We ran PW91 on Pb3MgNb2O9 [P-3m1] and found that its calculated Eg is 2.62 eV. When Pb3MgNb2O9 (alloy, Pm-3m) is measured, the band gap is 3.41 eV (spectroscopic ellipsometry).
When an atomically thin sheet of GeSSe [P3m1] (2 layers thick) is calculated with HSE06+D3(BJ) (remark: doubtful: the step to a band edge, which was taken from another method's bands, may not hold here), the calculated Eg is 0.57 eV.
When CoPd (001) [C2/m] (4.4 Å slab) is calculated with PBEsol, the calculated Eg is 0.00 eV. In the lab, bulk Pd0.5Co0.5 (alloy) shows a band gap of 0 eV (metallic, no gap).
We ran PBE+rVV10L on α-WP2 and found that its calculated Eg is 0.00 eV. Experimentally, WP2 (Cmc21) has a band gap of 0 eV (a metal, no gap).